Computed values

formula, space group, method, birefringence, refractive index, measured
Rb2PtTe2, "Immm, No. 71", "r²SCAN, of the electrons alone, at long wavelengths", 1.062, 2.484, -
BeF2 (beryllium fluoride), "P6_3mc, No. 186", "r²SCAN, of the electrons alone, at long wavelengths", 0.009, 1.246, BeF2 (phase not stated): refractive index 1.328 (at 589 nm)
LuAgS2, "I4_1md, No. 109", "r²SCAN, of the electrons alone, at long wavelengths", 0.133, 2.660, -
LiCd2Br2Cl3, "P3m1, No. 156", "r²SCAN, of the electrons alone, at long wavelengths", 0.139, 1.806, -
K4Pt3, "R-3m, No. 166", "r²SCAN, of the electrons alone, at long wavelengths", 1.441, 2.733, -
ZnIr2Te4, "Fd-3m, No. 227", "r²SCAN, of the electrons alone, at long wavelengths", 0.000, 3.853, -
ordered K1.5Na0.5SO4, "P-3m1, No. 164", "r²SCAN, of the electrons alone, at long wavelengths", 0.021, 1.512, "size of the birefringence 0.006 (glaserite), refractive index 1.499 (powder, at 589 nm, along c, grain immersion)"
CsSb2ClF6, Imm2, "r²SCAN, of the electrons alone, at long wavelengths", 0.254, 1.718, -
KSbP2S6, "P2_1, No. 4", "r²SCAN, of the electrons alone, at long wavelengths", 0.363, 2.406, -
LuBi2S4Cl, "C2/m, No. 12", "r²SCAN, of the electrons alone", 0.267, 2.872, -
CaIrO3-type calcium titanate, -, "HSE06, of the electrons alone, at long wavelengths", 0.268, 2.180, "CaTiO3 (perovskite, Pnma): size of the birefringence 0.017 (at 589 nm), refractive index 2.38 (at 589 nm, single value)"
Na2AlBS4, C2, "r²SCAN, of the electrons alone, at long wavelengths", 0.024, 2.069, -
Cs2RbCl3F12, C2/m, "HSE06, of the electrons alone, at long wavelengths", 0.222, 1.487, -
SiAsBr, "P2_1/m, No. 11", "r²SCAN, of the electrons alone", 0.531, 2.486, -
Bi4Te2O9Br2, "P4mm, No. 99", "r²SCAN, of the electrons alone, at long wavelengths", 0.261, 2.460, -
rhombohedral BiI3, R-3, "r²SCAN, of the electrons alone, at long wavelengths", 0.280, 2.452, "size of the birefringence 0.22 (single crystal, at 1200 nm, 295 K, uniaxial negative), refractive index 3.13 (single crystal, at 1000 nm)"
LiSrSb, Pnma, "r²SCAN, of the electrons alone, at long wavelengths", 0.049, 2.922, -
NaBiF6 (sodium hexafluorobismuthate), "R-3, No. 148", "r²SCAN, of the electrons alone, at long wavelengths", 0.016, 1.468, -
Th2SiO6, "C2, No. 5", "r²SCAN, of the electrons alone", 0.029, 2.001, -
wurtzite MgTe, P63mc, "r²SCAN, of the electrons alone, at long wavelengths", 0.022, 2.226, -
KTlTe2, "P6_3/mmc, No. 194", "r²SCAN, of the electrons alone", 0.059, 2.534, -
CsIO3 (cesium iodate), "R3m, No. 160", "HSE06, of the electrons alone, at long wavelengths", 0.104, 1.707, -
GaTeCl, Pnnm, "r²SCAN, of the electrons alone", 0.526, 2.346, -
cubic cesium antimonide, -, "HSE06, of the electrons alone, at long wavelengths", 0.000, 2.530, Cs3Sb (phase not stated): refractive index 0.378 (at 206 nm)